Simulation summary

When orthorhombic AlRbGeO4 (space group Pna2_1) is calculated with r2SCAN meta-GGA, the volume is 16 Å³/atom.
We ran r2SCAN meta-GGA on monoclinic ordered InGa0.5Al0.5O3 (space group Cm) and found that its volume is 12 Å³/atom.
When tetragonal CrCdO4 (space group I4_1/amd) is calculated with r2SCAN meta-GGA, the volume is 13 Å³/atom. Experimentally, CrCdO4 (Cmcm) has a volume of 14.29 Å³/atom (diffraction).
When rhombohedral Li2BC (space group R3m) is calculated with r2SCAN+rVV10, the volume is 10 Å³/atom.
When AuSbTe (space group C2/c) is calculated with r2SCAN meta-GGA, the volume is 28 Å³/atom.
We ran r2SCAN meta-GGA on orthorhombic IrThSb (space group Pnma) and found that its volume is 23 Å³/atom.
When tetragonal BiPtBa4P (space group P4/mmm) is calculated with r2SCAN meta-GGA, the volume is 38 Å³/atom.
When hexagonal RhThP (space group P6_3/mmc) is calculated with DFT (PBEsol), the volume is 19 Å³/atom.
When CaLa3N (space group Pm-3m) is calculated with r2SCAN meta-GGA, the volume is 30 Å³/atom.
When tetragonal AuO2 (space group P4_2/mnm) is calculated with DFT (PBEsol), the volume is 12 Å³/atom.
When hexagonal Zn2Ni3Ca (space group P-62m) is calculated with r2SCAN meta-GGA, the volume is 15 Å³/atom.
When tetragonal Ba2K4Sb2O (space group I4/mmm) is calculated with r2SCAN meta-GGA, the volume is 33 Å³/atom.
We ran r2SCAN+rVV10 on cubic K3SBr (space group Pm-3m) and found that its volume is 41 Å³/atom.
When hexagonal BeTc3Hf3Ge2 (space group P-62m) is calculated with DFT (PBEsol), the volume is 15 Å³/atom.
We ran DFT (PBEsol) on hexagonal NbScB4 (space group P6/mmm) and found that its volume is 9 Å³/atom.
When Sc2O2Se (space group P63/mmc) is calculated with r2SCAN meta-GGA, the volume is 14 Å³/atom.